Calculated properties

Compound & Space group & Case & Method & Remark & Result & lab value \\
\hline
PbI2 & Cmce & sheet, 4 layers & rev-vdW-DF2 & - & electron affinity 4.07 eV & - \\
VNbTa$_{2}$O$_{10}$ & Pm, No. 6 & - & DFT (PBE) & - & energy of mixing from TaNbO5 and TaVO5 in the P2/m structure 1.874 meV/atom & - \\
Al$_{2}$CuIr & Cmme, No. 67 & point defect $\mathrm{Cu_{Ir}}^{×}$, 32 atoms/cell & optB86b-vdW & - & density of states within about 0.4 eV of the Fermi level 0.194 states/eV per atom & - \\
antimony sulfide bromide & Pnma, No. 62 & point defect $\mathrm{P_{S}}$, on 1 of 8 sublattice sites & PBE+D3(BJ) & doubtful: the moment doesn't fit the electron count, so bands are partly filled on this k-mesh & net spin moment of the cell 0.860 μB; largest spin moment on one atom 0.128 μB & - \\
CdZnO2 & P3m1 & - & r2SCAN+rVV10 & - & volume 13.8 Å³/atom & - \\
SnGeS$_{4}$ & P2/m, No. 10 & isolated sheet, layer count 1 & PBE0@PBE & - & ionization potential 7.44 eV & - \\
α-cristobalite GeO2 & P41212 & (001) surface, 7.3 Å film & DFT (PBE) & - & surface energy 1.36 J/m2 & - \\
NaK$_{4}$Cl$_{5}$(100) surface & C2/m, No. 12 & slab thickness = 19.1 Å & PBE+D3(BJ) & - & ionization potential 4.79 eV & - \\
1T-NiTe2 & P-3m1 & (10-10) surface, 6.7 Å film & r2SCAN+rVV10 & - & work function 5.16 eV & NiTe2 (P-3m1): work function = 4.5 eV (single crystal, (0001) face, 300 K, low-energy cutoff in two-photon photoemission) \\
SiGe7 & P-43m & - & DFT (r2SCAN) & - & shear modulus (Hill average) 56.68 GPa; Young's modulus (Hill average) 135.9 GPa; energy of mixing from Si and Ge in the Fd-3m structure 7.329 meV/atom; Poisson's ratio (Hill average) 0.199; Vickers hardness (empirical estimate) 8.559 GPa; longitudinal speed of sound in a polycrystal 5.523 km/s & - \\
ZnCuSe$_{2}$ & R3m, No. 160 & point defect $\mathrm{P_{Se}}$ (next to 3 Cu and 1 Zn), dopant: P, 7.14% & DFT (PBEsol) & - & lattice constant a 3.876 Å; lattice constant c 19.20 Å; mean distance from the doped site to its 4 nearest neighbours 2.258 Å; change in volume per atom -1.017 % & - \\
1T-hafnium(IV) sulfide & - & isolated sheet, 4 ML & PBE+D3(BJ) & - & calculated band gap 1.06 eV & bulk HfS2 (P-3m1): band gap = 1.96 eV \\
ZrGeTe$_{4}$ & Cmc2$_{1}$, No. 36 & - & vdW-DF2 & doubtful: the gap is so narrow that the bands may be inverted & hole mass (harmonic mean over directions) 0.378 m_e & - \\
o-hafnium(IV) oxide & Pca2$_{1}$, No. 29 & - & CHGNet 0.3.0+D3(BJ) (machine-learned potential) & - & volume 11.1 Å³/atom & HfO2 (P21/c): volume = 11.53 Å³/atom (diffraction) \\
CdAl2S4 & C2 & - & DFT (r2SCAN) & - & volume 22.7 Å³/atom & CdAl2S4 (I-4): volume = 22.82 Å³/atom (diffraction) \\
Sn$_{2}$STe(11$\bar{2}$0) surface & R$\bar{3}$m, No. 166 & slab thickness = 4.3 Å & PET-OMat-S (machine-learned potential) & - & surface energy 0.11 J/m2 & - \\
MgZnSn2O6 & R3 & Bi substituting for Zn, 1 in 4 & DFT (r2SCAN) & - & substitution energy 3.33 eV & - \\
Rb2CaHfSe4 & C2/m & - & DFT (PBEsol) & - & electron effective mass 0.47 m_e & - \\
germanium(II) sulfide & - & point defect $\mathrm{Pb_{Ge}}$ in a sheet, on 1 of 16 sublattice sites & HSE06@PBE & - & calculated widest gap near the Fermi level 2.416 eV; calculated gap between filled and empty levels 2.416 eV & - \\
SnSi5 & P3m1 & (11-20) surface, 6.0 Å film, hydrogen-capped & DFT (r2SCAN) & - & electron affinity 3.28 eV & - \\
caesium aluminate & Fd$\bar{3}$m, No. 227 & - & DFT (PBE) & - & calculated widest gap near the Fermi level 4.221 eV; calculated gap between filled and empty levels 4.221 eV & - \\
Al$_{2}$Ga$_{5}$PAs$_{6}$ & Cm, No. 8 & point defect $\mathrm{Sb_{As}}$ (site 5 of 6), on 1 of 18 sublattice sites & HSE06@PBE & - & calculated widest gap near the Fermi level 1.399 eV; calculated gap between filled and empty levels 1.399 eV & - \\
B2 AlPt(110) surface & - & slab thickness = 15.3 Å & SevenNet-l3i5 (machine-learned potential) & - & surface energy 0.84 J/m2 & - \\
Zn$_{2}$CdSe$_{3}$ & P3m1, No. 156 & point defect $\mathrm{Cl_{Se}}$ (next to 3 Cd and 1 Zn), on 1 of 12 sublattice sites & PET-OMat-S (machine-learned potential) & - & substitution energy -0.01 eV & - \\